Computed values

With r2SCAN meta-GGA, we obtain for Ba5P4 (Cmce) an average volume per atom of 32.9 Å3/atom. Experimentally, Ba5P4 (Pnma) has a volume of 32.10 Å³/atom (diffraction).
Calculations on K₂Li₂PtO₄ (C2/m) with r2SCAN meta-GGA (remark: doubtful) yield an effective mass of electrons of 4.70 m₀.
Calculations on CoNiGa2Ge2 (P-4m2) with WC yield a DOS near E_F (about ±0.4 eV) of 0.576 states/eV per atom.
With r2SCAN meta-GGA, we obtain for ZrSi₂C₃ (Imm2) (biaxially strained by -3.6% in the (100) plane) (remark: without LO-TO splitting) a highest optical phonon frequency at Γ of 864 cm⁻¹.